Calculated properties

Task: estimate the PET-OMat-S (machine-learned potential) result for cubic In-Cu compound In2Cu (space group Fm-3m) (at 20 GPa).
Answer: mean atomic volume 17.6 Å3/atom

Task: estimate the PBE+D3(BJ) result for tetragonal Sn2CO2 (space group I-4m2).
Answer: mean atomic volume 14.6 Å3/atom

Q: What does EAM (force field) give for Mg6AuAg (space group P4/mmm)?
A: The mean atomic volume is 20.8 Å3/atom.

Task: estimate the SevenNet-0+D3(BJ) (machine-learned potential) result for orthorhombic lanthanum lutetium tantalum oxide (La2LuTaO7) (space group Cmmm).
Answer: mean atomic volume 14.4 Å3/atom

Task: estimate the EAM (force field) result for cubic Mo-Ag compound MoAg (space group Pm-3m).
Answer: mean atomic volume 16.4 Å3/atom

Measurements on Ge2N2O (Cmc21) find a volume of 13.68 Å³/atom (diffraction).
Task: estimate the DFT (PBE) result for orthorhombic Ge2N2O (space group Cmc2_1).
Answer: mean atomic volume 14.3 Å3/atom

Task: estimate the PBE+D3(BJ) result for trigonal Ga3InSe2S2 (space group P3m1) (-0.75% biaxial strain in the (0001) plane).
Answer: mean atomic volume 24.0 Å3/atom

Task: estimate the rev-vdW-DF2 result for monoclinic Pd2Se3S (space group P2_1) (+0.5% uniaxial strain along [010]).
Answer: mean atomic volume 20.8 Å3/atom

Task: estimate the WC result for orthorhombic Ga3PAsSb (space group Imm2).
Answer: mean atomic volume 24.1 Å3/atom

Q: What does PET-OMat-S (machine-learned potential) give for TiNb4CN4 (space group C2/m)?
A: The mean atomic volume is 10.9 Å3/atom.

As measured, Au (Fm-3m) has a volume of 16.96 Å³/atom (diffraction).
Q: What does DFT (PBEsol) give for gold?
A: The mean atomic volume is 17.0 Å3/atom.

Task: estimate the DFT (PBE) result for tetragonal strontium zirconium titanium oxide (Sr2ZrTiO6) (space group P4/mmm) (at 5 GPa).
Answer: mean atomic volume 13.0 Å3/atom

Q: What does DFT (PBE) give for Ge2STe (space group R3m) (+1.5% biaxial strain in the (10-10) plane)?
A: The mean atomic volume is 24.9 Å3/atom.

Task: estimate the DFT-LDA result for monoclinic ReWS2Se2 (space group Pm).
Answer: mean atomic volume 18.0 Å3/atom

Task: estimate the DFT (PBE) result for trigonal InBPAs (space group P3m1).
Answer: mean atomic volume 19.7 Å3/atom

When SnAg2Li (Fm-3m) is measured, the volume is 17.90 Å³/atom (293 K, diffraction).
Task: estimate the BLYP result for Heusler SnAg2Li (space group Fm-3m).
Answer: mean atomic volume 20.3 Å3/atom

Task: estimate the DFT (PBE) result for monoclinic yttrium scandium indium nitride (YSc2InN4) (space group P2/m).
Answer: mean atomic volume 12.8 Å3/atom

Q: What does PBE+D3(BJ) give for GaAl (space group Aem2)?
A: The mean atomic volume is 19.2 Å3/atom.

Task: estimate the DFT (PBEsol) result for MgCd2ZnTe4 (space group P3m1).
Answer: mean atomic volume 32.5 Å3/atom

Task: estimate the DFT (PBE) result for hexagonal magnesium nickel gallium silicide (Mg3NiGa9Si5) (space group P-62m).
Answer: mean atomic volume 17.5 Å3/atom

Q: What does PET-OMat-S (machine-learned potential) give for hexagonal zirconium molybdenum nitride (ZrMoN2) (space group P-6m2) (at 2.5 GPa)?
A: The mean atomic volume is 10.8 Å3/atom.

As measured, ZrBr (R-3m) has a volume of 24.86 Å³/atom (diffraction).
Q: What does optB88-vdW give for ZrBr (space group R-3m)?
A: The mean atomic volume is 25.4 Å3/atom.

As measured, NaOH (P21/m) at ambient pressure has a volume of 10.98 Å³/atom (diffraction).
Q: What does DFT (PBE) give for alpha-caustic soda (space group Cmcm) (at 3 GPa)?
A: The mean atomic volume is 10.1 Å3/atom.

Measurements on PbSnO3 (Fd-3m) find a volume of 15.39 Å³/atom (diffraction).
Task: estimate the MACE-MPA-0+D3(BJ) (machine-learned potential) result for orthorhombic lead metastannate (space group Cmcm).
Answer: mean atomic volume 14.3 Å3/atom